{"formula": "trigonal CuNi3Co2", "sg": "P-3m1, No. 164", "case": "(0001) face, 18.2 Å film", "xc": "r2SCAN", "electron work function [eV]": 4.79}
{"formula": "1T-platinum(IV) sulfide", "case": "Si dopant on a S site, 1 in 18", "experimental value": "undoped PtS2 (P-3m1): band gap 0.7 eV (powder, quoted from Hulliger)", "xc": "HSE06+D3(BJ)", "calculated energy of the lowest unoccupied state relative to the highest occupied state [eV]": 0.107, "calculated maximum bandgap in the neighbourhood of the Fermi energy [eV]": 0.255}
{"formula": "tetragonal Ni3Pd", "sg": "P4/mmm, No. 123", "case": "(110) face, 5.5 Å film", "xc": "BLYP+SOC", "magnetic moment per atom [Bohr magnetons per atom]": 0.60}
{"formula": "rhombohedral Sn4CuNi2", "sg": "R-3m, No. 166", "xc": "PET-OMat-S (machine-learned potential)", "lowest optical-branch frequency at the BZ center (negative for an imaginary mode) [cm^-1]": 69.27}